DFT results

Compound; Symmetry; Case; Theory; Remark; Result; expt.
TiS2; No. 164; -; optB88-vdW; -; cell volume per atom 19.2 Å³/atom; volume = 19.14 Å³/atom (diffraction)
LaTa3O9; No. 12; +2% [010] uniaxial strain; rev-vdW-DF2; doubtful; effective mass of electrons 0.47 m0; -
Ge2Si; No. 44; at 8 GPa; GFN1-xTB (tight binding); -; wavenumber of the lowest-lying optical phonon at the Brillouin zone centre (negative if imaginary) 53.61 cm⁻¹; -
HfSiC2; No. 156; -1% [0001] uniaxial strain; MACE-MPA-0 (machine-learned potential); doubtful: it relaxed to a cell whose proportions differ from the given one's by over 8%; "E_strain 0.550 meV/atom; axial stress under uniaxial loading (tensile positive) -1.464 GPa"; -
Be3CdS2Te2; R3m; -; vdW-DF-cx; -; computed bandgap energy 1.62 eV; -
ordered In0.75Ga0.25As0.75Sb0.25; No. 6; -; PET-OMAD-S (machine-learned potential); -; cell volume per atom 28.4 Å³/atom; -
ZrSi2Ge3; No. 156; -; PET-OMat-S (machine-learned potential); -; formation energy 0.18 eV atom⁻¹; -
Ta2VC3; No. 71; (001)-plane biaxial strain: +2.4%; MACE-MPA-0 (machine-learned potential); -; "E_strain 22.37 meV/atom; mean in-plane stress (negative in compression) 13.69 GPa"; -
TiMo3S8; No. 187; -; PET-OMAD-S (machine-learned potential); doubtful: it includes the strain energy of another functional's geometry; formation energy -1.03 eV atom⁻¹; -
NaSbF6; No. 225; -; DFT-PBEsol; doubtful; direction-averaged hole mass mh (harmonic mean) 5.285 m0; -
Cu2Te; I41/amd; -; RPBE; -; cell volume per atom 22.0 Å³/atom; -
La3MnBr3; No. 221; without spin polarization; DFT-PBEsol; -; "density of states within about 0.4 eV of the Fermi energy 0.871 states/eV per atom; total energy relative to the ferromagnetically initialized calculation 202.8 meV per Mn atom"; -
Al2BN3; -; freestanding sheet, +1% equibiaxial in-plane strain; DFT-PBEsol; -; "E_strain 5.496 meV/atom; mean normal membrane stress (tension positive) 2.396 N/m"; -
TaP; No. 109; -; DFT-PBEsol; -; "C44 121.4 GPa; Poisson's ratio (Hill) 0.261; vL (polycrystal) 5.832 km s⁻¹; shear sound speed (polycrystalline) 3.318 km s⁻¹; Debye characteristic temperature from elastic data 440.8 K"; -
SiGe; P-6m2; +1% uniaxial strain along [11-20]; DFT-PBEsol; -; cell volume per atom 21.4 Å³/atom; -
ordered Sn0.25Si0.25Ge0.5; No. 160; (0001)-plane biaxial strain: +2%; DFT-PBE; -; cell volume per atom 26.6 Å³/atom; -
Nb2Mo2CN3; No. 10; +2% [010] uniaxial strain; DFT-PBE; -; "distance from C to its farthest first-shell neighbor 2.198 Å; mean transverse strain ε_trans -0.474 %"; -
ordered SnCdSe1.5Te0.5; No. 123; at the lattice parameters of Sn2Ge2Se3Te; DFT (LDA); -; density of states within about 0.2 eV of the Fermi energy 0.184 states/eV per atom; -
ordered GaTe0.5Se0.5; No. 156; -; HSE06@PBE; -; computed bandgap energy 0.97 eV; GaTe0.5Se0.5 (alloy, monoclinic, C2/m): band gap = 1.8 eV (nanostructure, photoluminescence)
Mn2BiCl; No. 156; -; DFT-PBE; -; "lattice parameter along the a axis 4.119 Å; unit-cell parameter c 6.488 Å; density ρ 6.171 g/cc; average distance from each atom to its closest neighbor 2.847 Å; min. Bi–1NN distance 2.813 Å; distance from Bi to its farthest first-shell neighbor 2.814 Å"; -
BiScH6; No. 225; -; DFT-PBEsol; -; computed Eg^dir 1.762 eV; -
Ta2NbN3; No. 155; -; rev-vdW-DF2; -; formation energy -1.32 eV atom⁻¹; -
NiCr2Se4; Fd-3m; +1.5% uniaxial strain along [001]; MACE-MPA-0 (machine-learned potential); -; "E_strain 1.004 meV/atom; axial stress under uniaxial loading (tensile positive) 1.131 GPa"; -
Hg6Sb3As; R-3m; -; DFT (r2SCAN); -; "density ρ 8.983 g/cc; average distance from each atom to its closest neighbor 2.827 Å; lattice parameter along the a axis 9.234 Å; unit-cell parameter c 12.35 Å; mean bond length between the Hg site and its 8 nearest neighbours 3.153 Å"; -